DFT (r2SCAN) predicts that Cs6InGaSb4 in No. 11 has a cell volume per atom of 50.3 Å³ per atom.
In the lab, GeO2 (P42/mnm) shows a volume of 9.26 Å³/atom (diffraction). hybrid DFT (HSE06) predicts that GeO2 in P321 has a cell volume per atom of 9.1 Å³ per atom.
DFT (r2SCAN) gives K2Sn2Se3 in No. 199 a cell volume per atom of 36.4 Å³ per atom.
DFT (r2SCAN) gives TaNb2Sn in No. 40 a cell volume per atom of 18.6 Å³ per atom.
HSE06+D3 predicts that ScInSeS in No. 160 has a cell volume per atom of 22.8 Å³ per atom.
hybrid DFT (HSE06) predicts that MgBeO2 in No. 122 has a cell volume per atom of 9.0 Å³ per atom.
r²SCAN+rVV10 gives MgGe3N4 in P212121 a cell volume per atom of 12.6 Å³ per atom.
DFT (PBEsol) predicts that MoNi in No. 51 has a cell volume per atom of 12.7 Å³ per atom.